First-principles data

When HfSiO4 (space group I41/amd) is calculated with PET-MAD-S 1.6 (machine-learned potential), the atomic volume is 11 A^3/atom. Measurements on it find a volume of 10.73 Å³/atom (diffraction).
We ran DFT-PBE on Sr2CuO3 (space group Immm) (-0.8% biaxial strain in the (001) plane) and found that its a-axis lattice constant is 3.524 Å, its b-axis lattice constant is 3.946 Å, its c-axis lattice parameter is 12.77 Å, its volumetric mass density is 5.365 g/cc, its average nearest-neighbor distance is 2.161 Å and its shortest bond length from Cu to its first coordination sphere is 1.973 Å. As measured, Sr2CuO3 (orthorhombic chain cuprate, Immm) has a = 12.72, b = 3.904, c = 3.496 Å (powder X-ray diffraction, on the paper's own axes).